First-principles data

Crystal; Symmetry; Case; experiment; Theory; Remark; Result
Sb₂Se₂SnTe₂; R3m; two-dimensional structure, 1-layer; -; r2SCAN+rVV10; doubtful; electron affinity 4.63 eV
HfTiN2; Pmmn; (010) surface, 4.4 Å film; -; DFT (LDA); -; density of states within about 0.2 eV of the Fermi level 0.455 states/eV per atom
GeHfO₄; P6₃mc; -; -; DFT (r2SCAN); -; formation energy -2.66 eV/atom
Al₅GaP₃Sb₃; P1; neutral Al vacancy defect (VAl) (site 3 of 5), supercell size: 24 atoms; -; r2SCAN+rVV10; -; theoretical gap between filled and empty levels 0.000 eV
lautite (AsCuS); Pnma; (1 0 0) slab, 5.6-Å-thick slab; -; DFT (PBEsol); -; electron affinity 4.23 eV
wurtzite MgTe; P6₃mc; -; volume = 32.42 Å³/atom (diffraction); DFT (PBEsol); -; volume 33.4 Å³/atom
CdHgSSe; R3m; neutral Hg antisite on the Se site (HgSe), biaxially strained by -3% in the (0001) plane (ordered-cell indices), supercell of 28 atoms, chemical potentials of the pure elements; -; TPSS; doubtful: it includes the strain energy of another functional's geometry; formation energy 2.29 eV
(0 1 0)-oriented ordered Sc₀.₆In₀.₄N surface; Immm; 9.1-Å-thick slab; -; DFT (PBEsol); -; ionization energy 4.05 eV
AlGaInP₃; P3m1; -; -; DFT (PBE); -; theoretical smallest direct gap 1.013 eV
wurtzite GaP; P6₃mc; neutral Ga vacancy defect (VGa), supercell size: 36 atoms; -; revPBE+D3(BJ); -; "net spin moment of the cell 1 μB; largest spin moment on one atom 0.310 μB"
PbSn2SSe2; P3m1; -; -; rVV10; doubtful: it includes the strain energy of another functional's geometry; formation energy -0.55 eV/atom
WMoO4; P-6m2; neutral Mo interstitial, 24-atom cell, from the pure elements; -; DFT (LDA); doubtful: it includes the strain energy of another functional's geometry; formation energy 3.99 eV
rock-salt CsBr; Fm-3m; (001) surface, 14.4 Å film; -; DFT (PBEsol); -; surface energy 0.09 J/m2
HfO₄W; Cmmm; vanadium substituting for W, sublattice concentration 1/4; -; DFT (PBEsol); -; "lattice constant a 6.707 Å; lattice constant b 6.829 Å; lattice constant c 3.057 Å; mean distance from the doped site to its 6 nearest neighbours 2.012 Å; change in volume per atom -1.347 %"
(1 1 0)-oriented AlCdCuMn surface; P4mm; 6.0-Å-thick slab; -; DFT (LDA); -; net magnetic moment 0.85 μB/atom
L12 Au₃Pt; -; neutral Au antisite on the Pt site (AuPt), supercell size: 32 atoms; -; DFT (r2SCAN); doubtful; density of states within about 0.4 eV of the Fermi level 0.358 states/eV per atom
Al₃B₂InP₆; Cm; -; -; DFT (PBEsol); -; mean distance from B to its 4 nearest neighbours 2.051 Å
N₂SiZn; R3m; -; -; DFT (PBE); doubtful; static dielectric constant 11.4
CSi₂; P-3m1; As substituting for C (AsC), sublattice concentration 1/8; -; DFT (PBEsol); -; "lattice constant a 3.177 Å; lattice constant c 9.096 Å; mean distance from the doped site to its 4 nearest neighbours 2.343 Å; change in volume per atom 3.874 %"
CMo₂N₂Nb; P3m1; neutral Mo vacancy defect (VMo) (next to 6 N), supercell size: 24 atoms; -; DFT (PBE); -; "mean outward shift of the defect site's first shell of neighbours 0.069 Å; largest shift of a host atom 0.131 Å"
ordered In₀.₅Ga₀.₅Se; P3m1; two-dimensional structure, number of layers: 3; -; r2SCAN+D3(BJ); -; theoretical smallest direct gap 1.138 eV
Cu₂Si₂Th; I4/mmm; La substituting for Th (LaTh), sublattice concentration 1/5; -; DFT (r2SCAN); -; "lattice constant a 4.123 Å; lattice constant c 9.775 Å; mean distance from the doped site to its 16 nearest neighbours 3.182 Å; change in volume per atom 0.554 %"
SSeW; P3m1; P substituting for Se (PSe) (site 2 of 4), sublattice concentration 1/12; SSeW (P3m1): optical gap = 1.84 eV (film, 1 layer, photoluminescence band centre); PBE+D3(BJ); -; "theoretical widest gap near the Fermi level 0.255 eV; theoretical gap between filled and empty levels 0.000 eV"
(1 1 0)-oriented Fe₂PdPt surface; Pmmm; 6.5-Å-thick slab; -; vdW-DF; -; "density of states within about 0.2 eV of the Fermi level 0.836 states/eV per atom; spin polarisation near the Fermi level -70.25 %; largest spin moment on one atom 3.087 μB"
SnTe₄V; P2/m; neutral Sn vacancy defect (Va_Sn), supercell size: 24 atoms, reference: pure elements; -; MACE-MPA-0 (machine-learned potential); doubtful: it includes the strain energy of another functional's geometry; formation energy 0.89 eV
alpha-PbO2-type GeO₂; -; neutral interstitial O (Oᵢ), supercell size: 24 atoms; -; DFT (PBEsol); -; largest shift of a host atom 0.476 Å
zinc-blende CdTe; F-43m; (110) surface, 4.7 Å film; -; LAK; doubtful: it includes the strain energy of another functional's geometry; surface energy 0.24 J/m2
wurtzite TeZn; P6₃mc; -; "a = 4.31, c = 7.09 Å (hexagonal high-temperature form, high-temperature form, above 430 C); TeZn (F-43m): density = 5.636 g/cm³ (300 K)"; DFT (PBEsol); -; "lattice constant a 4.280 Å; lattice constant c 7.046 Å; density 5.732 g/cm³; mean distance to the nearest neighbour 2.627 Å; shortest distance between two atoms 2.627 Å"
(1 0 1)-oriented FeSn₂ surface; I4/mcm; 10.2-Å-thick slab; -; DFT (LDA); not the ground state; net magnetic moment 0.55 μB/atom
CSi5; C2/m; -; -; DFT (LDA); -; "density 2.638 g/cm³; mean distance to the nearest neighbour 2.066 Å; lattice constant a 13.32 Å; lattice constant b 3.504 Å; lattice constant c 8.578 Å; β of the conventional cell 106.5 °"
Mo₂S₂Se₄W; Cm; two-dimensional structure, 1-layer; -; optB88-vdW; -; electron affinity 3.96 eV
C₃Ge₂Pb; P3m1; B substituting for Ge (BGe) (site 2 of 2), sublattice concentration 1/8; -; vdW-DF-cx; doubtful: it includes the strain energy of another functional's geometry; substitution energy -0.05 eV